In the lab, Ni (Fm-3m) shows an ordered moment of 0.6 μB (fcc, for Ni, 0 K, neutron diffraction). Within PBEsol, fcc Ni is found to have an electronic density of states near the Fermi level (within about 0.2 eV) of 1.627 states/eV per atom, an average Fermi velocity of 2.935 10⁵ m/s, a spin polarization near E$_F$ of -79.38 % and a maximum local spin moment of 0.679 Bohr magnetons.
NaBiNb$_2$O$_6$ (space group P4mm) was studied in PBEsol, where its electronic density of states near the Fermi level (within about 0.2 eV) equals 0.436 states/eV per atom.
Within AM05, Ta$_2$Si$_3$Ge (space group Amm2) is found to have an electronic density of states near the Fermi level (within about 0.2 eV) of 0.276 states/eV per atom.
CuSnF$_6$ (space group R$\bar{3}$) was studied in PBE+U+D3(BJ), where its electronic density of states near the Fermi level (within about 0.2 eV) equals 0.495 states/eV per atom, its spin polarization near E$_F$ equals -100 % and its maximum local spin moment equals 0.796 Bohr magnetons.
FeCoPtMn (space group Pmmm) was studied in PBEsol (remark: not the ground state), where its electronic density of states near the Fermi level (within about 0.2 eV) equals 1.525 states/eV per atom, its average Fermi velocity equals 2.569 10⁵ m/s, its spin polarization near E$_F$ equals 44.21 % and its maximum local spin moment equals 1.946 Bohr magnetons.
Y$_2$Re$_4$SiGeC$_2$ (space group Amm2) was studied in optB88-vdW, where its electronic density of states near the Fermi level (within about 0.2 eV) equals 0.511 states/eV per atom.
Within PBE, Sn$_4$GePb$_3$ (space group Pm) is found to have an electronic density of states near the Fermi level (within about 0.2 eV) of 0.214 states/eV per atom.
NbMoN$_2$ (space group P$\bar{6}$m2) (under an applied pressure of 2.5 GPa) was studied in PBE, where its electronic density of states near the Fermi level (within about 0.2 eV) equals 0.455 states/eV per atom and its average Fermi velocity equals 4.807 10⁵ m/s.
GeSiCSn (space group R3m) (uniaxially strained by +2% along [0001], zero transverse strain) was studied in LDA, where its electronic density of states near the Fermi level (within about 0.2 eV) equals 0.045 states/eV per atom, its strain energy E$_s$ equals 5.213 meV atom⁻¹ and its σ (uniaxial, tension positive) equals 4.584 GPa.
Within PW91, Pb5C4Ge (space group R3m) (at 2 GPa) is found to have an electronic density of states near the Fermi level (within about 0.2 eV) of 0.189 states/eV per atom.
PtCuSn$_2$ (space group P$\bar{3}$m1) was studied in PBEsol, where its electronic density of states near the Fermi level (within about 0.2 eV) equals 0.364 states/eV per atom and its average Fermi velocity equals 9.166 10⁵ m/s.
monoclinic HfSnTe4 (space group P2/m, monoclinic) was studied in LDA, where its electronic density of states near the Fermi level (within about 0.2 eV) equals 0.466 states/eV per atom.
rutile WO$_2$ was studied in r²SCAN, where its electronic density of states near the Fermi level (within about 0.2 eV) equals 0.229 states/eV per atom.
Within LDA, TiTaAlC (space group P$\bar{3}$m1) (+3% (0001) biaxial strain) is found to have an electronic density of states near the Fermi level (within about 0.2 eV) of 0.317 states/eV per atom.
NbOSe (space group Cmmm) was studied in r²SCAN, where its electronic density of states near the Fermi level (within about 0.2 eV) equals 0.484 states/eV per atom.
orthorhombic PtSi (space group Pnma) was studied in PBE, where its electronic density of states near the Fermi level (within about 0.2 eV) equals 0.244 states/eV per atom.
HfTaC$_2$ (space group R$\bar{3}$m) was studied in PBEsol, where its electronic density of states near the Fermi level (within about 0.2 eV) equals 0.277 states/eV per atom and its average Fermi velocity equals 7.494 10⁵ m/s.
Ti2SeS (space group Pmm2) (+3.6% biaxial strain in the (010) plane) was studied in r²SCAN (remark: doubtful), where its electronic density of states near the Fermi level (within about 0.2 eV) equals 0.146 states/eV per atom.
MgSn$_2$CdS$_4$ (space group Cmmm) (under an applied pressure of 8 GPa) was studied in PBE, where its electronic density of states near the Fermi level (within about 0.2 eV) equals 0.160 states/eV per atom.
In experiments on CoFe (Pm-3m), the ordered moment is 2.9 μB (for Fe). Within RPBE, CoFe (space group P2$_1$/m) is found to have an electronic density of states near the Fermi level (within about 0.2 eV) of 0.819 states/eV per atom, an average Fermi velocity of 3.426 10⁵ m/s, a spin polarization near E$_F$ of -64.90 % and a maximum local spin moment of 2.733 Bohr magnetons.
Experiment gives unstrained PVO4 (Cmcm) an ordered moment of 0.8 μB (for V, 2 K, neutron powder diffraction). PVO$_4$ (space group Cmmm) (fixed PNbO$_4$ cell) was studied in r²SCAN, where its electronic density of states near the Fermi level (within about 0.2 eV) equals 0.173 states/eV per atom, its spin polarization near E$_F$ equals 73.61 % and its maximum local spin moment equals 1.506 Bohr magnetons.
HfWN$_2$ (space group P$\bar{6}$m2) (under uniaxial strain of +1.2% in the [0001] direction) was studied in PBEsol, where its electronic density of states near the Fermi level (within about 0.2 eV) equals 0.152 states/eV per atom, its average Fermi velocity equals 2.806 10⁵ m/s, its strain energy E$_s$ equals 2.494 meV atom⁻¹ and its σ (uniaxial, tension positive) equals 6.661 GPa.
Zr$_4$Al$_2$SbP (space group Pm) (under biaxial strain of +3% in the (001) plane, other dimensions fixed) was studied in PBE, where its electronic density of states near the Fermi level (within about 0.2 eV) equals 0.352 states/eV per atom, its strain energy E$_s$ equals 27.41 meV atom⁻¹ and its direction-averaged in-plane stress σ$_{ip}$ (positive for tension) equals 6.879 GPa.
Within PBEsol, a 2D slab of Fe$_2$STe (remark: doubtful: a missing or small moment may come from starting with too little spin, or none) is found to have an electronic density of states near the Fermi level (within about 0.2 eV) of 0.711 states/eV per atom.